Crystal; Space group; Case; experimental value; Theory; Volume [Å³ per atom]
diamond-cubic germanium; -; +0.75% equibiaxial strain in (001); unstrained Ge (Fd-3m): volume = 22.63 Å³/atom (298 K, diffraction); DFT-PBEsol; 23.0
4H-zinc sulfide; -; starting from the P63mc structure; volume = 19.81 Å³/atom (4-layer polytype, diffraction); DFT-PBE; 20.1
B3 aluminum antimonide; -; -; volume = 28.86 Å³/atom (diffraction); PBE+D3(BJ); 29.3
BaCdF4; No. 123; -; -; PET-OMAD-S (machine-learned potential); 16.0